Task: estimate the HSE06 result for the ordered In0.6Al0.4P(100) surface (#5) (4.5 Å thin film).
Answer: theoretical energy band gap 1.66 eV
Experiment gives In0.6Al0.4P (alloy, P63mc) a band gap of 2.23 eV (nanostructure, 300 K, photoluminescence).

Q: What does optPBE-vdW give for Ba4RhP (#2)?
A: The theoretical energy band gap is 0.00 eV.